DFT results

| compound | space group | functional | result | experiment |
|---|---|---|---|---|
| Na2CdGe2S6 | Cc | PBE0 | computed smallest direct band-gap energy Eg,dir 4.14 eV | - |
| GaDy₄SbS₉ | Aea2 | PBEsol | mean atomic volume 21.0 Å³/atom | volume 21.73 Å³/atom (293 K, diffraction) |
| PbB4O7 | Pmn21 | PBEsol | unit-cell parameter a 10.851 angstrom; lattice constant b 4.455 angstrom; unit-cell edge length c 4.245 angstrom | a = 10.86, b = 4.463, c = 4.251 Å (293 K, diffraction, on the paper's own axes) |
| 1T-NiTe2 | P-3m1 | revPBE | mean atomic volume 24.1 Å³/atom | volume 22.94 Å³/atom (diffraction) |
| Gd3Ga5O12 | Ia-3d | BLYP | computed smallest direct band-gap energy Eg,dir 3.07 eV | band gap 5.7 eV (garnet, 298 K) |
| MnSiO₃ clinopyroxene | - | RPBE | B0 112 GPa | bulk modulus 102 GPa (clinopyroxene P21/c) |
| orthorhombic PdSe₂ | - | optB86b-vdW | mean atomic volume 20.1 Å³/atom | volume 21.20 Å³/atom (diffraction) |
| rock-salt YbAs | - | r2SCANh | mean atomic volume 24.4 Å³/atom | volume 23.12 Å³/atom (diffraction) |
| skutterudite RhSb₃ | - | BEEF-vdW | mean atomic volume 26.4 Å³/atom | volume 24.59 Å³/atom (diffraction) |
| trirutile Ta₂CoO₆ | - | B3LYP | E_form -2.81 eV atom⁻¹ | - |
| siderite (FeCO3) | R-3c | LAK | mean atomic volume 9.9 Å³/atom | volume 9.75 Å³/atom (diffraction) |
| cubic CaCsCl₃ | - | r²SCAN | E_form -2.62 eV atom⁻¹ | - |